Simulation summary

With LAK, we obtain for elemental gallium (Ga) (Fm-3m) a volume of 18.5 A^3/atom. In the lab, Ga (Cmcm) shows a volume of 18.68 Å³/atom (257 K, diffraction).
With DFT-PBEsol, we obtain for InGaNAs (Pm) (-1% [010] uniaxial strain) a cell parameter a of 6.084 Å, a b lattice parameter of 3.624 Å, a c-axis length of 6.700 Å, a density ρ of 6.149 g/cc, a mean nearest-neighbor separation of 2.143 Å and a smallest first-neighbour distance of gallium of 1.980 Å.
With DFT-PBE, we obtain for GaAlP2 (P-4m2) (-0.8% uniaxial strain along [100]) a lowest zone-center optical phonon frequency (negative if imaginary) of 121.2 cm^-1, an average high-frequency dielectric constant of 9.316 and a mean long-wavelength refractive index of 3.052.
Calculations on aluminium nitride (AlN) (F-43m) ((111)-plane biaxial strain: +2%, cell clamped out of plane) with PW91 yield an average electron effective mass of 0.38 m_e.
Calculations on ordered Ga0.5Al0.5N (R3m) (at p = 1.5 GPa) with DFT-PBEsol yield a cell parameter a of 3.130 Å, a c-axis length of 15.33 Å, a density ρ of 4.777 g/cc, a mean nearest-neighbor separation of 1.900 Å and a ⟨dNN⟩ (Ga site, 4-fold coordination) of 1.936 Å.
With DFT-PBEsol, we obtain for Na4IrO4 (I4/m) a highest spin magnetic moment among all atomic sites of 1.169 Bohr magnetons.
Calculations on SiO2 (Pna21) with Tersoff (force field) yield a volume of 15.8 A^3/atom. Experiment gives SiO2 (P3121) a volume of 12.58 Å³/atom (diffraction).
Calculations on w-boron nitride (P63mc) with optB88-vdW yield an elastic constant C33 of 1016 GPa, an elastic constant C44 of 332.9 GPa, a ν_VRH of 0.117, a hardness (Vickers, empirical estimate) of 58.15 GPa, a polycrystalline longitudinal sound velocity of 16.03 km/s and a polycrystalline transverse sound velocity of 10.56 km/s. As measured, it has a Knoop hardness of 34 GPa (wurtzite (w-BN)), a longitudinal speed of sound of 16 km/s (wurtzite, orientational average, inelastic X-ray scattering) and a transverse speed of sound of 11450 m/s (wurtzite, orientational average, inelastic X-ray scattering). As measured, BN (F-43m) has a Poisson's ratio of 0.12 (single crystal, dense-aggregate value from single-crystal elastic constants).
With DFT-r2SCAN, we obtain for tetragonal lead(II) titanate (P4mm) a ΔEf of -2.59 eV/atom. In experiments on it, the formation enthalpy is -1195 kJ/mol (298 K).
Calculations on orthorhombic Ag3Sn ((010)-plane biaxial strain: +2.4%, cell clamped out of plane) with rSCAN yield a calculated bandgap of 0.00 eV. Measurements on unstrained Ag3Sn (Pmmn) find a band gap of 0 eV (a metal, no gap).
With r²SCAN+D3(BJ), we obtain for ScSbSeTe2 (P21/m) (-3% (001) biaxial strain) an average electron effective mass of 0.63 m_e.
Calculations on TiSi (Cmmm) (-2% uniaxial strain along [100]) with DFT-PBEsol yield an electronic DOS in a window of about ±0.2 eV centered on the Fermi energy of 0.553 states/eV per atom, a strain energy of 2.727 meV/atom and a longitudinal stress in uniaxial tension (+) or compression (−) of -2.761 GPa.
With DFT-PBEsol, we obtain for CaFeCoSb2 (I-4m2) (remark: not the ground state) a total magnetic moment per atom of 0.40 μB per atom.
With DFT-PBEsol, we obtain for SrBaZr2O6 (P4/mmm) (+4.5% shear strain between [001] and [100]) (remark: doubtful) a directional harmonic mean hole mass ⟨1/mh*⟩⁻¹ of 1.232 m_e.
Calculations on WReO6 (P4/mmm) with SCAN yield an electronic DOS in a window of about ±0.2 eV centered on the Fermi energy of 0.161 states/eV per atom.
Calculations on ZrVN2 (P-3m1) with SevenNet-l3i5 (machine-learned potential) yield an isotropic shear modulus μ (Hill approximation) of 100.3 GPa, a Young's modulus E in the Hill approximation of 271.0 GPa, an elastic constant C11 of 392.6 GPa, an elastic constant C12 of 208.6 GPa, an elastic constant C13 of 244.0 GPa and an elastic constant C33 of 653.0 GPa.